Calculated properties

Formula, Symmetry, Case, Theory, Remark, Result, experiment
C2H3AgClN, P21/m, at 6 GPa, HSE06+D3(BJ), -, calculated energy gap 4.1 eV, -
Mg5SrP4, "P-3m1, #164", -, LDA, -, hole effective mass mh* harmonically averaged over directions 0.304 m0, -
SnInZn2Pd4, "P4/mmm, #123", -, HSE, -, calculated energy gap 0.0 eV, -
IrY2Si, "Amm2, #38", -, GGA-PBEsol, -, E_f -0.9 eV per atom, -
Sn3Se2I2, C2/m, on the lattice of Sn3S2I2, rVV10, -, lowest zone-center optical phonon frequency (negative if imaginary) 42.99 cm^-1, -
Mg2SnPbPAs3, P1, -, HSE, -, cell volume per atom 28 Å³/atom, -
AlGaB3N5, "R3m, #160", +1.5% (0001) biaxial strain, GGA-PBEsol, -, lowest zone-center optical phonon frequency (negative if imaginary) 126.3 cm^-1; mean high-frequency relative permittivity 5.117; orientationally averaged refractive index in the long-wavelength limit 2.262; birefringence Δn (ne − no) -0.015, -
WNbS4, "P2/m, #10", -, r2SCAN+rVV10, -, cell volume per atom 19 Å³/atom, -
Co2NiSi6, P-3m1, -, AM05, -, cell volume per atom 13 Å³/atom, -
AgPS3, Immm, -, PET-OMAD-S (machine-learned potential), -, cell volume per atom 23 Å³/atom, AgPS3 (C2/m): volume = 21.13 Å³/atom (diffraction)
MgSrO2, "P4/mmm, #123", -, GGA-PBEsol, -, hole effective mass mh* harmonically averaged over directions 1.027 m0; G_Hill 73.64 GPa; modulus of elasticity (Hill average) 181.2 GPa; elastic constant C11 202.9 GPa; elastic constant C12 71.56 GPa, -
K2NiF4-type ZnRb2F4, -, -, WC, -, cell volume per atom 17 Å³/atom, -
Au2Fe2La3, "C2/m, #12", -, HSE, "doubtful: a missing or small moment may come from starting with too little spin, or none", E_f 0.0 eV per atom, -
AlNaSe2, "C2/c, #15", -1.6% (001) biaxial strain, HISS, -, calculated energy gap 4.1 eV, -
InSc2Y3N6, "P4/mmm, #123", -, HSE12, -, calculated energy gap 1.6 eV, -
Zn4MgS5, "I-4, #82", -, r²SCAN, without LO-TO splitting, highest Γ-point phonon frequency 363 cm^-1, -
L10 PtV, -, [001] axis strained uniaxially by -1%, GGA-PBEsol, -, mean density of states in a window of roughly ±0.2 eV centred on EF 0.710 states/eV per atom; Fermi-surface average of vF 4.440 10⁵ m/s; strain energy Es 1.867 meV/atom; σ_uniaxial (tensile > 0) -3.883 GPa, -
Ni3Ti5, "P4/mmm, #123", -, HSE, -, cell volume per atom 14 Å³/atom, -
RbKTl2In4Te4, C2/m, -, SevenNet-l3i5 (machine-learned potential), -, E_f -0.4 eV per atom, -
InAlPSb, R3m, +1.2% uniaxial strain along [1-100], r²SCAN, -, strain energy Es 0.965 meV/atom; σ_uniaxial (tensile > 0) 0.944 GPa, -
Ga2Ni3Mn, "P-3m1, #164", +1.5% (0001) biaxial strain, LDA (VWN), -, net magnetic moment μ 0.7 Bohr magnetons per atom, -
Au2Cs3I, "Immm, #71", [001] axis strained uniaxially by -2%, HSE, -, cell volume per atom 54 Å³/atom, -
SnGdC, "P4/nmm, #129", -, MACE-MPA-0 (machine-learned potential), without LO-TO splitting, highest Γ-point phonon frequency 452 cm^-1, -
CuHf3N4, Pm-3m, -, GGA-PBEsol, without LO-TO splitting, highest Γ-point phonon frequency 559 cm^-1, -